1. RbPb2PBr2 (space group P-6m2), +2% biaxial strain in the (0001) plane: PET-MAD-S 1.6 (machine-learned potential) (remark: without LO-TO splitting) highest Γ-point phonon frequency 218 1/cm
2. trigonal ordered Hf₀.₅Ti₀.₅S₂ (space group P-3m1), -1.2% axial strain in the [0001] direction: PBE+D3(BJ) average strain perpendicular to the loading direction 0.070 %
3. alpha-tin (space group Fd-3m): optB88-vdW (remark: without LO-TO splitting) highest Γ-point phonon frequency 170 1/cm; vs experiment: Sn (diamond cubic (alpha-Sn), Fd-3m): highest zone-centre phonon = 198 cm⁻¹ (film, 300 K, Raman spectroscopy)
4. hexagonal titanium aluminum carbide 312 (Ti₃AlC₂) (space group P6₃/mmc): MACE-MPA-0 (machine-learned potential) polycrystalline shear modulus in the Voigt-Reuss-Hill approximation 103.9 GPa, polycrystalline Young's modulus (Hill) 250.0 GPa, elastic stiffness constant C11 343.7 GPa, elastic stiffness constant C12 101.1 GPa, elastic stiffness constant C13 57.52 GPa, elastic stiffness constant C33 201.4 GPa; vs experiment: shear modulus = 124 GPa, Young's modulus = 297 GPa
5. InGaAs2 (space group P3m1), -1.6% biaxial strain in the (0001) plane: GFN1-xTB (tight binding) V/N 25 A^3/atom
6. trigonal ordered Ge₀.₇₅Si₀.₂₅ (space group P3m1), sheared by +1.8% between the [1-100] and [0001] axes: PET-OMAD-S (machine-learned potential) strain-induced change in total energy 0.900 meV/atom, shear stress 0.715 GPa
7. tetragonal Na₂TaNbO₆ (space group P4/mmm), biaxially strained by -2% in the (001) plane: PET-OMat-S (machine-learned potential) strain-induced change in total energy 15.60 meV/atom, average in-plane stress (σxx + σyy)/2 (tensile > 0) -10.29 GPa
8. monoclinic GeSi₂ (space group Cm), (001) plane strained biaxially by +1.5%, remaining dimensions unchanged: PBEsol mean nearest-neighbor separation 2.394 Å, distance from germanium to the closest atom in its first coordination shell 2.413 Å, maximum distance from Ge to its first-shell neighbors 2.468 Å
9. CsCl-type lithium auride (space group Pm-3m): WC electronic density of states near the Fermi level (within about 0.2 eV) 0.244 states/eV per atom, mean carrier speed at the Fermi energy 10.95 10⁵ m/s
10. alpha-Si3N4 (space group P31c), +2.4% uniaxial strain along [0001], other dimensions held: PBE (remark: doubtful) strain-induced change in total energy 7.946 meV/atom
11. Na2Si2O5 (space group Ccc2): PBE conduction-band effective mass 0.51 mₑ
12. trigonal Nb₂W₂SSe₇ (space group P3m1), at p = 8 GPa: PBE+D3(BJ) V/N 18 A^3/atom